DFT results

Compound	Symmetry	Case	Functional	Remark	Work function [eV]	experimental value
WMo	Cmmm, No. 65	(010) face, slab thickness = 13.5 Å	PBE	-	4.7	-
bcc elemental lithium	-	(110) face, slab thickness = 14.6 Å	PBE+D3(BJ)	-	3.5	Li (Im-3m): work function 2.93 eV
B2 LiHg	-	(110) face, slab thickness = 11.5 Å	WC	-	3.8	-
TiSi	-	(010) film, about 8 Å thick, with W for the outermost Ti	PBE	-	4.3	-
HfSeTe	-	neutral tellurium-site vacancy in a sheet, biaxial strain ε∥ = +4.8%, cell size 36 atoms	WC	-	4.7	-
PtNi2Cu2Al5	P3m1, No. 156	(11-20) face, slab thickness = 7.9 Å	PBE	-	4.4	-
C	-	sheet	RPBE	-	4.2	-
Ni3Al4	C2/m, No. 12	(001) face, slab thickness = 13.5 Å	PBEsol	-	4.5	-
rock-salt TaC	Fm-3m	(001) surface, 4.5 Å film	r2SCAN	-	3.1	work function 4.3 eV ((001) face, experiment quoted from Aizawa)
ZrFePdSi2	I-4m2, No. 119	(100) face, slab thickness = 5.8 Å	PBE	doubtful	4.4	-
rock-salt lanthanum monoselenide	Fm-3m, No. 225	(001) face, slab thickness = 15.3 Å	PBE	-	2.5	-
CrSi2-type HfSn2	-	(0001) face, slab thickness = 5.1 Å	PBEsol	-	3.9	-
anti-NiAs-type niobium(III) nitride	-	(10-10) face, slab thickness = 7.5 Å	r2SCAN	-	4.1	NbN (phase not stated): work function 3.92 eV
TiPdSi2	Pmc2_1, No. 26	(010) face, slab thickness = 14.3 Å	PBEsol	-	4.7	-
half-Heusler YAuSn	F-43m	(110) surface, 7.0 Å film	r2SCAN	-	4.1	-
AgCoAl	I4mm, No. 107	(100) face, slab thickness = 8.7 Å	PBE	-	4.0	-
InBi	-	(100) film, about 7 Å thick, with Sb for the outermost Bi	PBE	-	4.1	-
TaTi	Pm-3m, No. 221	(110) face, slab thickness = 6.9 Å	rev-vdW-DF2	-	4.9	-
hcp nickel	P6_3/mmc, No. 194	(10-10) face, slab thickness = 6.4 Å	PBEsol	-	5.1	Ni (Fm-3m): work function 5.15 eV (clean metal electrode)
Ge2BiSb3Te8	Pm, No. 6	atomically thin sheet, 2-layer slab	LDA	doubtful	5.2	-
Fe2SeTe	P-6m2	(11-20) surface, 6.0 Å film	PBE	-	5.0	-
zirconium diphosphide	Pnma, No. 62	(010) face, slab thickness = 5.2 Å	PBEsol	-	4.2	-
FeBC	P63mc	(10-10) surface, 7.1 Å film	PBE	doubtful: the cells may differ in a second way, such as a distortion that only some of them made, so their differences needn't come from the stated change	4.2	-
bulk Janus 3R-MoSSe	-	atomically thin sheet, 4-layer slab	LDA	doubtful	5.8	-
NiZnGa2	P-3m1, No. 164	(10-10) face, slab thickness = 16.7 Å	PBEsol	-	4.2	-
WSnS3Se	-	sheet	PBE	doubtful	5.8	-
Ag3Sn	Pmmn	(100) surface, 7.2 Å film	PBE	-	4.4	-
CaAgNiP2	I-4m2, No. 119	(100) face, slab thickness = 4.0 Å	PBE	-	3.0	-
SnMgTiTe4	-	atomically thin sheet	PBE	doubtful	4.8	-
Lu2Pd2In	P4/mbm, No. 127	(100) face, slab thickness = 11.3 Å	optB86b-vdW	-	3.6	-
WMoSi4	-	(010) thin film, film thickness ca. 8 Å, Miller indices {001} in the underlying tetragonal lattice, Ge substitution at the outermost Si positions	PBE	-	4.4	-
copper	Fm-3m, No. 225	(110) face, slab thickness = 6.3 Å	r2SCAN+rVV10	-	4.4	work function 4.7 eV (fcc, (110) face)